r2SCAN run on (100) orthorhombic O4PtSn surface (Cmmm), d_slab = 13.1 Å finished: specific surface energy = 1.7 J m⁻²
r2SCAN+SOC run on (001) epsilon-Cu3Sn surface (Pmmn), d_slab = 14.3 Å finished: specific surface energy = 0.9 J m⁻²
GAM run on Ti4CuGaN2 (P-6m2), Mn substituting for Cu, 1 in 4 finished: DOS near EF (about ±0.4 eV) = 0.594 states/eV per atom, DOS spin polarization near EF = -3.83 %, M_tot per cell = 3.28 μ_B, maximum spin magnetic moment on a single atom = 3.903 μ_B
PBEsol run on tetragonal CoGaNbRh (I-4m2), neutral cobalt-on-niobium antisite defect, 32-atom supercell, elemental reference states finished: formation energy E_f = 1.2 eV
r2SCAN run on trigonal LaPdPt2Si2 (P-3m1) finished: mean atomic volume = 18 Å^3/atom
r2SCAN run on (100) tetragonal Ca4PbTe5 surface (I4/mmm), d_slab = 9.0 Å finished: electron affinity (EA) = 3.1 eV
HISS run on trigonal Nb2Se3 (P3m1), two-dimensional crystal, thickness of 3 layers finished: DOS near EF (about ±0.2 eV) = 0.333 states/eV per atom
HSE12 run on Cs2KCrBr6 (Fm-3m) finished: theoretical energy band gap = 3.4 eV
PBEsol run on tetragonal LaSc2Zn (P4/mmm), lutetium atom occupying a scandium lattice site, substituted fraction x = 1/16 finished: DOS near EF (about ±0.4 eV) = 1.194 states/eV per atom
LDA run on AgBSe2, aluminum atom occupying a boron lattice site in a sheet, substituted fraction x = 1/8 (remark: doubtful) finished: electron affinity (EA) = 4.0 eV
r2SCAN run on orthorhombic Ba3Ga2Si2 (Immm), neutral argon at an interstitial site, 35-atom supercell finished: DOS near EF (about ±0.4 eV) = 0.381 states/eV per atom
DD-r2SCANH run on monoclinic AgInMg2S4 (Cm), neutral magnesium-site vacancy (site 2 of 2), 32-atom supercell (remark: doubtful) finished: theoretical largest energy gap near the Fermi level = 1.187 eV, M_tot per cell = 0.500 μ_B, maximum spin magnetic moment on a single atom = 0.297 μ_B
PBEsol+D3 run on monoclinic CuIn5Se8 (C2), neutral indium-site vacancy (site 2 of 4), 28-atom supercell, elemental reference states (remark: doubtful: it includes the strain energy of another functional's geometry) finished: formation energy E_f = 3.4 eV
HSE06 run on orthorhombic BaCa2Zn11 (Immm) finished: DOS near EF (about ±0.4 eV) = 0.300 states/eV per atom, mixing energy relative to Ca3Zn11 and Ba3Zn11 in the Immm structure = -11.01 meV/atom
HSE12s+SOC run on orthorhombic Nb (niobium) (Cccm), (001) face, d_slab = 7.2 Å (remark: doubtful: it includes the strain energy of another functional's geometry) finished: specific surface energy = 2.3 J m⁻²; vs expt.: Nb (Im-3m): mean surface energy = 2.1 J/m² (high temperature, near melting point)
PBEsol run on tetragonal Ir3MoTi4 (I4/mmm) finished: mean atomic volume = 15 Å^3/atom
optPBE-vdW run on (010) orthorhombic Ag5Cu4 surface (Fmmm), d_slab = 4.0 Å (remark: doubtful: it includes the strain energy of another functional's geometry) finished: specific surface energy = 1.1 J m⁻²
r2SCAN run on (11-20) trigonal Al2ScSi2 surface (P-3m1), d_slab = 10.3 Å finished: WF = 4.2 eV
HSE06 run on orthorhombic Ge2Si6TaTi3 (C222), neutral silicon-on-germanium antisite defect, 24-atom supercell, elemental reference states (remark: doubtful: it includes the strain energy of another functional's geometry) finished: formation energy E_f = -0.3 eV
MACE-MPA-0 (machine-learned potential) run on orthorhombic Ga2SrTe4 (Cccm) finished: mean atomic volume = 34 Å^3/atom; vs expt.: volume = 32.54 Å³/atom (diffraction)
PBEsol run on tetragonal Ca2InIrN (P4/mmm), germanium atom occupying an indium lattice site, substituted fraction x = 1/6 finished: DOS near EF (about ±0.4 eV) = 0.468 states/eV per atom
r2SCAN+D3(BJ)-ATM+SOC run on (110) tetragonal GeLaRh surface (I41md), d_slab = 12.2 Å finished: WF = 3.4 eV
PET-OMat-S (machine-learned potential) run on Ir2RhPt12 (I4/m) finished: mean atomic volume = 15 Å^3/atom
LDA run on (311) L12 MnPt3 surface, d_slab = 4.7 Å finished: WF = 5.6 eV